DFT results

Calculations on ordered In₀.₂₅Ga₀.₅Al₀.₂₅Sb (P3m1, trigonal) with PET-MAD-S 1.6 (machine-learned potential) yield a Hill-averaged shear modulus GH of 26.22 GPa, an aggregate Young's modulus Y (VRH) of 66.38 GPa, a C11 of 85.48 GPa, a C12 of 31.42 GPa, a C13 of 22.76 GPa and a C33 of 100.4 GPa. With vdW-DF-cx, we obtain for ordered Rb₂S₀.₅Se₀.₅ (P4/mmm, tetragonal) a Hill-averaged shear modulus GH of 7.50 GPa, an aggregate Young's modulus Y (VRH) of 19.90 GPa, a C11 of 28.79 GPa, a C12 of 17.02 GPa and a C13 of 12.02 GPa. With GFN1-xTB (tight binding), we obtain for GeSi4C5 (I-4m2) a Hill-averaged shear modulus GH of 131.7 GPa, an aggregate Young's modulus Y (VRH) of 323.1 GPa, a C11 of 396.5 GPa, a C12 of 57.43 GPa and a C13 of 136.0 GPa. Calculations on Pb4Cd2SeTe5 (P3m1) with PET-OMat-S (machine-learned potential) yield a Hill-averaged shear modulus GH of 9.50 GPa, an aggregate Young's modulus Y (VRH) of 26.46 GPa, a C11 of 50.64 GPa, a C12 of 39.71 GPa, a C13 of 32.54 GPa and a C33 of 59.12 GPa. With SevenNet-l3i5 (machine-learned potential), we obtain for BaMgOS (P6₃mc, hexagonal) a Hill-averaged shear modulus GH of 22.88 GPa, an aggregate Young's modulus Y (VRH) of 59.37 GPa, a C11 of 76.97 GPa, a C12 of 35.66 GPa, a C13 of 35.25 GPa and a C33 of 73.87 GPa. Calculations on calcium magnesium selenide (Ca₄MgSe₅) (R3̄m, rhombohedral) with SevenNet-l3i5 (machine-learned potential) yield a Hill-averaged shear modulus GH of 26.65 GPa, an aggregate Young's modulus Y (VRH) of 68.03 GPa, a C11 of 83.51 GPa, a C12 of 33.84 GPa, a C13 of 34.52 GPa and a C33 of 83.57 GPa. With SevenNet-0 (machine-learned potential), we obtain for Mg2CdZnS4 (Cm) a Hill-averaged shear modulus GH of 21.25 GPa, an aggregate Young's modulus Y (VRH) of 56.62 GPa, a max. Γ phonon freq. (computed cell) of 313.2 cm-1, a Hill-averaged Poisson ratio of 0.332, a longitudinal wave velocity of the polycrystalline aggregate of 5.157 km s⁻¹ and a polycrystalline transverse sound velocity of 2.584 km s⁻¹. With MACE-MPA-0 (machine-learned potential), we obtain for ordered Sr₂LaAl₀.₅In₀.₅O (I4/mmm, tetragonal) a Hill-averaged shear modulus GH of 32.93 GPa, an aggregate Young's modulus Y (VRH) of 79.98 GPa, a C11 of 90.19 GPa, a C12 of 18.28 GPa, a C13 of 32.45 GPa and a C33 of 73.48 GPa. Calculations on chalcopyrite AgTlSe₂ with PET-OMAD-S (machine-learned potential) yield a Hill-averaged shear modulus GH of 14.09 GPa, an aggregate Young's modulus Y (VRH) of 38.50 GPa, a C11 of 57.75 GPa, a C12 of 42.42 GPa, a C13 of 42.78 GPa and a C33 of 59.08 GPa. Calculations on HfSnSSe₃ (Cm, monoclinic) with PET-OMat-S+D3(BJ) (machine-learned potential) yield a Hill-averaged shear modulus GH of 19.64 GPa, an aggregate Young's modulus Y (VRH) of 49.14 GPa and a Hill-averaged Poisson ratio of 0.251. Calculations on ordered Cs₀.₅Rb₀.₅HS (Pm, monoclinic) with MACE-MPA-0 (machine-learned potential) (remark: doubtful: the cell is unstable against strain in DFT) yield a Hill-averaged shear modulus GH of 6.94 GPa, an aggregate Young's modulus Y (VRH) of 17.54 GPa, a Hill-averaged Poisson ratio of 0.264, a longitudinal wave velocity of the polycrystalline aggregate of 2.865 km s⁻¹, a polycrystalline transverse sound velocity of 1.622 km s⁻¹ and a Debye temperature ΘD from the average sound velocity of 173.1 K. Calculations on intermetallic TaIr₅Al₄ (P4/mmm, tetragonal) with PET-OMAD-S (machine-learned potential) yield a Hill-averaged shear modulus GH of 119.6 GPa, an aggregate Young's modulus Y (VRH) of 307.7 GPa, a C11 of 412.9 GPa, a C12 of 140.8 GPa, a C13 of 180.0 GPa and a C33 of 332.0 GPa. With MACE-MPA-0 (machine-learned potential), we obtain for intermetallic Co₄Pt₅ (I4/mmm, tetragonal) a Hill-averaged shear modulus GH of 99.59 GPa, an aggregate Young's modulus Y (VRH) of 262.9 GPa, a C11 of 389.8 GPa, a C12 of 152.9 GPa, a C13 of 200.1 GPa and a C33 of 308.7 GPa. With EAM (force field), we obtain for intermetallic Ni₅AuPd₂ (Cmmm, orthorhombic) a Hill-averaged shear modulus GH of 44.98 GPa, an aggregate Young's modulus Y (VRH) of 121.9 GPa, a max. Γ phonon freq. (computed cell) of 255.8 cm-1, an E_mix (ref. Ni₃Pd and Au₃Pd, both I4/mmm) of -1.751 meV/atom, a Hill-averaged Poisson ratio of 0.355 and a longitudinal wave velocity of the polycrystalline aggregate of 4.200 km s⁻¹. With PET-OMAD-S (machine-learned potential), we obtain for magnesium nitride (P6₃/mmc, hexagonal) a Hill-averaged shear modulus GH of 73.20 GPa, an aggregate Young's modulus Y (VRH) of 180.2 GPa, a C11 of 210.5 GPa, a C12 of 92.16 GPa, a C13 of 48.67 GPa and a C33 of 209.0 GPa. Calculations on zirconium niobium vanadium nitride (Zr₂NbVN₄) (Pmm2, orthorhombic) with PET-OMat-S (machine-learned potential) yield a Hill-averaged shear modulus GH of 118.8 GPa, an aggregate Young's modulus Y (VRH) of 307.0 GPa, a Hill-averaged Poisson ratio of 0.292, a longitudinal wave velocity of the polycrystalline aggregate of 7.498 km s⁻¹, a polycrystalline transverse sound velocity of 4.066 km s⁻¹ and a Debye temperature ΘD from the average sound velocity of 606.6 K. Calculations on GaAl5N3P3 (P3m1) with PET-OMat-S (machine-learned potential) yield a Hill-averaged shear modulus GH of 58.39 GPa, an aggregate Young's modulus Y (VRH) of 148.9 GPa, a C11 of 181.6 GPa, a C12 of 59.35 GPa, a C13 of 74.42 GPa and a C33 of 224.4 GPa. With PET-OMat-S+D3(BJ) (machine-learned potential), we obtain for magnesium cadmium mercury telluride (Mg₂CdHg₄Te₇) (R3m, rhombohedral) a Hill-averaged shear modulus GH of 12.10 GPa, an aggregate Young's modulus Y (VRH) of 32.88 GPa, a C11 of 60.29 GPa, a C12 of 31.36 GPa, a C13 of 26.31 GPa and a C33 of 60.43 GPa. Calculations on intermetallic La₄ZnIn (P4/mmm, tetragonal) with PET-MAD-S 1.6 (machine-learned potential) yield a Hill-averaged shear modulus GH of 9.44 GPa, an aggregate Young's modulus Y (VRH) of 24.83 GPa, a C11 of 44.17 GPa, a C12 of 29.62 GPa, a C13 of 23.71 GPa and a C33 of 18.67 GPa. With SevenNet-0 (machine-learned potential), we obtain for calcium metaborate (Cccm, orthorhombic) a Hill-averaged shear modulus GH of 61.19 GPa, an aggregate Young's modulus Y (VRH) of 153.1 GPa, a Hill-averaged Poisson ratio of 0.251, a longitudinal wave velocity of the polycrystalline aggregate of 7.873 km s⁻¹, a polycrystalline transverse sound velocity of 4.542 km s⁻¹ and a Debye temperature ΘD from the average sound velocity of 695.7 K. Calculations on hcp lead (P6₃/mmc, hexagonal) (initial space group C2/m) with PET-OMAD-S (machine-learned potential) yield a Hill-averaged shear modulus GH of 7.59 GPa, an aggregate Young's modulus Y (VRH) of 21.41 GPa, a total energy with respect to the face-centered cubic phase of 6.76 meV/atom, a Hill-averaged Poisson ratio of 0.410, a longitudinal wave velocity of the polycrystalline aggregate of 2.083 km s⁻¹ and a polycrystalline transverse sound velocity of 0.814 km s⁻¹. Experiment gives Pb (Fm-3m) a shear modulus of 5.5 GPa (typical value), a Young's modulus of 16 GPa (thin rod), a Poisson's ratio of 0.42 (approximate value), a longitudinal speed of sound of 2160 m/s (rolled) and a transverse speed of sound of 0.86 km/s (298 K). Calculations on LaTi2SnC (P4/mmm) with PET-OMat-S (machine-learned potential) yield a Hill-averaged shear modulus GH of 46.57 GPa, an aggregate Young's modulus Y (VRH) of 119.6 GPa, a C11 of 188.5 GPa, a C12 of 94.45 GPa, a C13 of 30.97 GPa and a C33 of 157.9 GPa. Calculations on iron molybdenum germanide (FeMo₅Ge₂) (P4̄m2, tetragonal) with PET-OMat-S (machine-learned potential) yield a Hill-averaged shear modulus GH of 92.12 GPa, an aggregate Young's modulus Y (VRH) of 242.5 GPa, a max. Γ phonon freq. (computed cell) of 282.3 cm-1, an E_mix (ref. Fe₃Ge and Mo₃Ge, both Pm3̄n) of 88.85 meV/atom, a Hill-averaged Poisson ratio of 0.316 and a longitudinal wave velocity of the polycrystalline aggregate of 5.957 km s⁻¹. Calculations on ordered Cd₀.₇₅Hg₀.₂₅Se₀.₅Te₀.₅ (P3m1, trigonal) with PET-OMat-S (machine-learned potential) yield a Hill-averaged shear modulus GH of 13.76 GPa, an aggregate Young's modulus Y (VRH) of 36.83 GPa, a C11 of 57.85 GPa, a C12 of 31.40 GPa, a C13 of 24.59 GPa and a C33 of 64.23 GPa.